crystal; space group; system; experimental value; functional; remark; result
C2 Si1 Zr1; P6₃mc; -; -; DFT (PBEsol); -; m_e* 0.45 mₑ
In1 O7 Sc1 Si2; C2; -; -; DFT-LDA; -; formation enthalpy -3.0 eV/atom
infinite-layer CaCuO₂; -; -; -; PBE+D3(BJ); -; cell volume per atom 12 Å3/atom
B2 N1 P1; P4̄m2; -; -; GW (G0W0@LDA); -; calculated VBM–CBM gap 1.6 eV
zinc blende ZnS; F4̄3m; -; thermal conductivity 18.6 W/(m K) (polycrystal, 99.99% dense, 300 K, steady-state longitudinal heat flow); PET-OMAD-S (machine-learned potential); -; "Tr(κ_L)/3 at room temperature 46.62 W/mK; direction-averaged lattice contribution to the thermal conductivity at room temperature with every element isotopically pure 54.59 W/mK"
rock salt CaSe; -; -2% (001) biaxial strain; -; DFT (PBEsol); -; "lowest optical phonon frequency at Γ (imaginary shown as negative) 168.7 cm⁻¹; Tr(κ_L)/3 at room temperature 18.46 W/mK; κ_lat ⊥ c at room temperature 20.30 W/mK; c-axis component of the lattice thermal conductivity tensor at room temperature 14.80 W/mK; direction-averaged lattice contribution to the thermal conductivity at room temperature with every element isotopically pure 20.12 W/mK"
L12-ordered Au₃Cu; -; -; Au3Cu (phase not stated): formation enthalpy -16.1 kJ/mol (298 K); DFT (PBEsol); -; formation enthalpy 0.0 eV/atom
Ga1 In2 P3; I4̄m2; -; -; DFT (PBEsol); -; "density ρ 4.612 g cm⁻³; average nearest-neighbor distance 2.460 Å; a-axis lattice constant 4.046 Å; length of lattice vector c 17.26 Å; average In-site bond length (4 nearest neighbors) 2.528 Å"
ordered ZnSe₀.₅Te₀.₅; P4̄m2; under 4 GPa pressure; -; PET-MAD-S 1.6 (machine-learned potential); -; "Tr(κ_L)/3 at room temperature 18.00 W/mK; κ_lat ⊥ c at room temperature 18.42 W/mK; c-axis component of the lattice thermal conductivity tensor at room temperature 17.18 W/mK; direction-averaged lattice contribution to the thermal conductivity at room temperature with every element isotopically pure 18.96 W/mK"
L11 AgSbTe₂; -; -; AgSbTe2 (rocksalt, Fm-3m): band gap 0.01 eV; HSE06 hybrid DFT; -; calculated VBM–CBM gap 0.0 eV
CaCu5-type YCu₅; -; -; -; LDA+SOC; -; D(E) averaged from about 0.2 eV below to about 0.2 eV above E_F 0.521 states/eV per atom
face-centered cubic Pt; -; -3% (001) biaxial strain; -; DFT (PBEsol); -; "resistivity–mean free path product in the basal plane 3.472 10⁻¹⁶ Ω m²; ρλ along the c-axis 3.580 10⁻¹⁶ Ω m²; energy difference ΔE with respect to the unstrained lattice 24.39 meV per atom; mean in-plane stress (negative in compression) -10.09 GPa"
Al1 Ba1 Si1; P6̄m2; -; -; r2SCAN meta-GGA; -; "phonon-induced electrical resistivity parallel to the basal plane at room temperature 57.87 micro-ohm cm; phonon resistivity ρ_ph parallel to c at room temperature 219.5 micro-ohm cm; electron-phonon coupling parameter 0.762; mean free path of electrons at room temperature 3.055 nm"
diamond cubic Si; Fd3̄m; under 8 GPa pressure; Si (Fd-3m) at ambient pressure: highest zone-centre phonon 520.9 cm⁻¹ (Raman); DFT (PBEsol); without LO-TO splitting; highest optical phonon frequency at Γ 548 cm⁻¹
Mg1 S1 Se1 Zn1; P3m1; under 3 GPa pressure; -; DFT (PBEsol); without LO-TO splitting; highest optical phonon frequency at Γ 373 cm⁻¹
otavite (CdCO₃); R3̄c; under 12 GPa pressure; CdCO3 (R-3c) at ambient pressure: highest zone-centre phonon 1393 cm⁻¹ (powder, Raman at ambient conditions); DFT (PBEsol); without LO-TO splitting; highest optical phonon frequency at Γ 1456 cm⁻¹
Hg1 N2 Sr2; I4/mmm; -; -; r2SCAN meta-GGA; -; cell volume per atom 20 Å3/atom
NbSiAs; P4/nmm; +2% biaxial strain in the (001) plane; unstrained NbSiAs (P4/nmm): volume 16.04 Å³/atom (diffraction); MACE-MPA-0 (machine-learned potential); -; cell volume per atom 17 Å3/atom
Ni3InN; Pm-3m; -; a = 3.862 Å (powder); DFT (PBEsol); -; "density ρ 9.091 g cm⁻³; average nearest-neighbor distance 2.068 Å; a-axis lattice constant 3.819 Å; average In-site bond length (12 nearest neighbors) 2.700 Å"
Hg1 Mg1 Te3 Zn1; P3m1; -; -; PET-OMAD-S (machine-learned potential); -; formation enthalpy -0.4 eV/atom
Al3 As2 Sb1; I4̄m2; -; -; GW (G0W0@PBE); -; calculated minimum vertical band gap 1.957 eV
alpha-Ti; -; -; volume 17.66 Å³/atom (diffraction); PET-OMAD-S (machine-learned potential); -; cell volume per atom 17 Å3/atom
antifluorite Li2Te; Fm-3m; -; -; DFT (PBEsol); without LO-TO splitting; highest optical phonon frequency at Γ 307 cm⁻¹
Mg2 N2 Sr1; P3̄m1; in the unit cell of CaMg₂N₂; -; DFT (PBEsol); -; m_e* 0.49 mₑ